GeSi<sub>3</sub>O<sub>8</sub> (space group #71), biaxially strained by -1.5% in the (001) plane | PBE | volume 8 Å³/atom
YScInN<sub>3</sub> (space group #8), [001]–[010] shear strain: +4.5% | LDA | hole mass (harmonic mean over directions) 0.447 m_e
Na<sub>6</sub>SiWO<sub>8</sub> (space group #3) | PBEsol | density 4.232 g/cm³ | mean distance to the nearest neighbour 1.952 Å | lattice constant a 5.274 Å | lattice constant b 6.626 Å | lattice constant c 5.619 Å | β of the conventional cell 107.3 °
Gd<sub>6</sub>CdSi<sub>2</sub>Te<sub>14</sub> (space group #143) | PBE+U | largest spin moment on one atom 6.890 μB
TiSSe, atomically thin sheet, -2.4% equibiaxial in-plane strain | LDA | calculated band gap 0.0 eV
Zr<sub>2</sub>CoAg (space group #38), biaxially strained by -1.5% in the (010) plane | LDA | density of states within about 0.2 eV of the Fermi level 0.921 states/eV per atom | mean Fermi velocity 2.246 10⁵ m/s
Li<sub>2</sub>TaNbO<sub>6</sub> (space group #5) | SevenNet-l3i5 (machine-learned potential) | lowest optical phonon at the zone centre (negative if imaginary) 60.57 cm⁻¹
Ti<sub>4</sub>CoNiCu<sub>2</sub> (space group #99), biaxially strained by +2.4% in the (110) plane | r²SCAN | calculated band gap 0.0 eV
marcasite-type RuSb2 (space group Pnnm), +1% biaxial strain in the (001) plane | PBEsol | volume 21 Å³/atom; vs experiment: unstrained RuSb2 (Pnnm): volume = 21.05 Å³/atom (diffraction)
zinc blende gallium arsenide (space group #216) | SevenNet-0 (machine-learned potential) | volume 24 Å³/atom; vs experiment: volume = 22.59 Å³/atom (diffraction)
NiAl<sub>7</sub> (space group #187), biaxially strained by +2.25% in the (0001) plane | PET-OMat-S (machine-learned potential) | volume 16 Å³/atom
GaAlAsSb (space group #156) | PBE | lattice constant a 4.211 Å | lattice constant c 6.954 Å | density 4.562 g/cm³ | mean distance to the nearest neighbour 2.545 Å
NbMo (space group #221), at the lattice parameters of WMo | PET-OMat-S (machine-learned potential) | bulk modulus 271 GPa
Co<sub>5</sub>Ni<sub>3</sub>SiGe<sub>3</sub> (space group #156) | PET-OMat-S (machine-learned potential) | energy of formation -0.2 eV/atom
GeSiO4 (space group P21) | PET-OMat-S (machine-learned potential) | lowest optical phonon at the zone centre (negative if imaginary) 56.52 cm⁻¹
B19 TiPt (space group Pmma) | MACE-MPA-0 (machine-learned potential) | volume 16 Å³/atom; vs experiment: TiPt (Pm-3m): volume = 16.26 Å³/atom (diffraction)
β-ZrPt | PBE | density of states within about 0.2 eV of the Fermi level 1.012 states/eV per atom
CsNa<sub>2</sub>CuS<sub>2</sub> (space group #99) | HSEsol | calculated smallest direct gap 1.531 eV
PtSSe, sheet | MS2 (remark: doubtful) | ionization energy 5.8 eV
rock-salt GeSe (space group Fm-3m) | PBE | volume 23 Å³/atom; vs experiment: GeSe (Pnma): volume = 22.57 Å³/atom (diffraction)
B8 barium oxide, uniaxially strained by -2.4% along [1-100] | PBEsol | energy relative to the unstrained cell 2.805 meV/atom | uniaxial stress, positive in tension -1.746 GPa
BaB<sub>6</sub> (barium hexaboride) (space group #221) | PET-OMAD-S+D3(BJ) (machine-learned potential) (remark: without LO-TO splitting) | top optical phonon 1116 cm-1
ScAlGaN<sub>3</sub> (space group #8) | PBE | calculated smallest direct gap 3.025 eV
LiPF<sub>6</sub> (lithium hexafluorophosphate) (space group #148) | PBEsol | lattice constant a 4.915 Å | lattice constant c 12.67 Å | density 2.855 g/cm³ | mean distance to the nearest neighbour 1.677 Å; vs experiment: a = 4.932, c = 12.65 Å (rhombohedral, hexagonal axes), density = 2.84 g/cm³